## CsNiC3N3S3 [P21/c], neutral N vacancy (site 2 of 3), 44-atom cell
optB88-vdW results
net spin moment of the cell: 7 μB
largest spin moment on one atom: 1.409 μB

## AuIn [P63/mmc]
PET-OMat-S (machine-learned potential) results
volume: 23.6 Å³ per atom

## CsZnInP2(010) [C2/m], film 8.3 angstroms in thickness
DFT (LDA) results
electron affinity: 2.99 eV

## SrCaSi [P-62m]
GAM results
volume: 30.5 Å³ per atom
experiment: SrCaSi (Pnma): volume = 30.63 Å³/atom (diffraction)

## Sn4GeTe5 [I4], (100) surface, 9.8 Å film
DFT-r2SCAN results
surface energy: 0.22 J/m²

## CdZn4S2Se3 [Imm2]
PET-OMat-S (machine-learned potential) results
remark: without LO-TO splitting
highest zone-center phonon frequency: 297 cm⁻¹

## SrNiTeO6(11-20) [P312], film 7.5 angstroms in thickness
DFT-HSE06 results
mean distance to the nearest neighbour: 1.884 Å
distance between the film's outermost nuclei: 7.145 Å
shortest distance between two atoms: 1.692 Å

## InAl4P4Sb [R3m], neutral In-on-Al antisite (site 4 of 4), 40-atom cell, from the pure elements
DFT-HSE06 results
remark: doubtful: it includes the strain energy of another functional's geometry
formation energy: 0.66 eV

## Zr2ScRhCu2Al3 [Amm2]
MACE-MPA-0 (machine-learned potential) results
elastic Debye temperature: 368.1 K

## HgIn4P4S(11-20) [R3m], film 4.2 angstroms in thickness
DFT-HSE06 results
surface energy: 0.41 J/m²

## ZrNiSi(001) [I4/mmm], film 12.9 angstroms in thickness
DFT-PBEsol results
density of states within about 0.2 eV of the Fermi level: 0.658 states/eV per atom

## La2Cu4Ga3Sn [C222], Zn(Ga) defect (5-fold site), on 1 of 9 sublattice sites
DFT-PBEsol results
substitution energy: 0.74 eV

## Mg2TiO4 [P4122], Sb(Mg) defect (4-fold site), on 1 of 8 sublattice sites
MACE-MPA-0 (machine-learned potential) results
substitution energy: 5.42 eV

## HfSe2 [C2/m]
HSE06+D3(BJ) results
calculated band gap: 1.17 eV
experiment: HfSe2 (1T): band gap = 1.1 eV (indirect)

## In2GaAs3 [R3]
DFT-r2SCAN results
lattice constant a: 7.279 Å
lattice constant c: 20.77 Å

## AuBiO2 [P21/m]
DFT-r2SCAN results
calculated band gap: 1.31 eV